First-principles data

| crystal | space group | case | functional | volume per atom [Å³/atom] | expt. |
|---|---|---|---|---|---|
| CoNi3Si4 | Pmc21 | under biaxial strain of +0.8% in the (001) plane | PBE | 12.2 | - |
| Ga3PAsSb | P3m1 | - | PBE+D3 | 24.5 | - |
| Hf3WO8 | P-4m2 | - | PBEsol | 10.6 | - |
| elemental bismuth-I | - | - | WC | 34.4 | volume = 35.39 Å³/atom (diffraction) |
| MnVO4 | Cmcm | ε_[100] = -1.5%, uniaxial | LDA | 10.5 | - |
| Tl2TiF6 | P-3m1 | - | PET-MAD-S 1.6 (machine-learned potential) | 16.1 | - |
| altaite (lead monotelluride) | - | - | SevenNet-0 (machine-learned potential) | 35.4 | volume = 33.73 Å³/atom (diffraction) |
| Sc3Si2N3O4 | I-4m2 | at p = 5 GPa | PBEsol | 9.2 | - |
| Ge2Sb2Se2Te3 | Cm | ε_[100] = +0.5%, uniaxial | PET-OMat-S (machine-learned potential) | 30.9 | - |
| KScTi2O6 | Amm2 | - | MACE-MPA-0 (machine-learned potential) | 12.3 | - |
| cubic inverse perovskite Ca3SiO | - | - | r2SCAN | 20.9 | Ca3SiO (Pnma): volume = 20.98 Å³/atom (diffraction) |
| Nb2TaGeO8 | Pmm2 | at p = 4 GPa | PET-MAD-S 1.6 (machine-learned potential) | 10.5 | - |